Simulation summary

Task: estimate the PBEsol result for RuIn2 [P4/mmm].
Answer: V/N 20.7 Å^3/atom

Task: estimate the r²SCAN result for NbIr2Co [Ama2].
Answer: V/N 14.0 Å^3/atom

Task: estimate the rev-vdW-DF2 result for HfNbS3Te [P3m1] (uniaxial strain ε = +1.5% along [1-100]).
Answer: V/N 22.2 Å^3/atom

Q: What does PBEsol give for Au2Cu [Cmcm]?
A: The V/N is 15.2 Å^3/atom.

Q: What does r²SCAN+D3(BJ)-ATM give for rhombohedral cadmium metastannate (uniaxial strain ε = +2% along [11-20])?
A: The V/N is 13.0 Å^3/atom.

Task: estimate the SevenNet-0+D3(BJ) (machine-learned potential) result for Na4SrTe2F2 [P4/mmm].
Answer: V/N 31.1 Å^3/atom

Task: estimate the PET-MAD-S 1.6 (machine-learned potential) result for Al10N8AsP [C222].
Answer: V/N 12.1 Å^3/atom

Task: estimate the BLYP result for AgHg2GaS4 [I-42m].
Answer: V/N 26.3 Å^3/atom

Task: estimate the PET-OMAD-S (machine-learned potential) result for NbRuIrCu [Pmmm] ((001) biaxial strain, ε = -1.2%).
Answer: V/N 13.8 Å^3/atom

Task: estimate the r²SCAN result for Pt2Pb3Se3Te2 [R-3m].
Answer: V/N 25.7 Å^3/atom

Q: What does LDA give for NaAlS2 [R3m]?
A: The V/N is 18.8 Å^3/atom.

Q: What does HISS give for VCoGe2 [P4/nmm] ((001) biaxial strain, ε = -1%)?
A: The V/N is 13.0 Å^3/atom.

Q: What does SOGGA11 give for Ru3ZnSn2 [P4/mmm] (P = 9 GPa)?
A: The V/N is 15.3 Å^3/atom.

Q: What does r²SCAN+SOC give for Na2Hg2GeSn [P-6m2]?
A: The V/N is 23.6 Å^3/atom.

Task: estimate the PBEsol result for CdHgSSe [P3m1] ((0001) biaxial strain, ε = -1.6%).
Answer: V/N 26.3 Å^3/atom

Task: estimate the SevenNet-l3i5+D3(BJ) (machine-learned potential) result for Ag5PO4F2 [Amm2] (uniaxial strain ε = +1.5% along [100]).
Answer: V/N 14.0 Å^3/atom

Q: What does BLYP give for Mg6Si2NF [Fm-3m] ((111) biaxial strain, ε = +0.8%)?
A: The V/N is 16.8 Å^3/atom.

Q: What does PET-MAD-S 1.6 (machine-learned potential) give for MgGa [C2/m] (-0.8% uniaxial strain along [001])?
A: The V/N is 19.0 Å^3/atom.
Experiment gives unstrained MgGa (I41/a) a volume of 19.16 Å³/atom (diffraction).

Task: estimate the EAM (force field) result for TiNiCu4Al2 [Pmmm] ((010) biaxial strain, ε = +1%).
Answer: V/N 14.1 Å^3/atom

Task: estimate the PBEsol result for Ag2CdSiSSe3 [Cm].
Answer: V/N 24.1 Å^3/atom

Task: estimate the MACE-MPA-0 (machine-learned potential) result for Mn4GaC2As [P-6m2] (at 3 GPa).
Answer: V/N 10.6 Å^3/atom

Task: estimate the rVV10 result for C18H4Cl4As4S4 [P-1] (at 2 GPa).
Answer: V/N 14.4 Å^3/atom

Q: What does AM05 give for Ge9C [I-4]?
A: The V/N is 20.4 Å^3/atom.

Task: estimate the r²SCAN result for Ca2Ga6SiGe [Amm2].
Answer: V/N 20.1 Å^3/atom

Task: estimate the HSE06+D3 result for IBr3 [P-1].
Answer: V/N 38.9 Å^3/atom

Task: estimate the r²SCAN+D3(BJ) result for Cd2Al2Se3Te2 [P-3m1].
Answer: V/N 27.1 Å^3/atom

Task: estimate the HSE06 result for Cd4Mg3S2Se5 [R3m] ((11-20) biaxial strain, ε = +2.4%).
Answer: V/N 21.7 Å^3/atom

Task: estimate the PBEsol result for In4GaAs3Sb2 [Imm2].
Answer: V/N 23.7 Å^3/atom

Q: What does r²SCAN give for Cu2CdSiS4 [C2]?
A: The V/N is 19.2 Å^3/atom.
In experiments on Cu2CdSiS4 (Pmn21), the volume is 19.24 Å³/atom (diffraction).

Q: What does HSE06 give for KHgCl3 [Pm-3m]?
A: The V/N is 29.5 Å^3/atom.

Q: What does r²SCAN give for AgAuZnSiSe4 [I-4]?
A: The V/N is 24.0 Å^3/atom.

Task: estimate the GAM result for Yb3InC [Pm-3m] (uniaxial strain ε = -1.5% along [111]).
Answer: V/N 26.3 Å^3/atom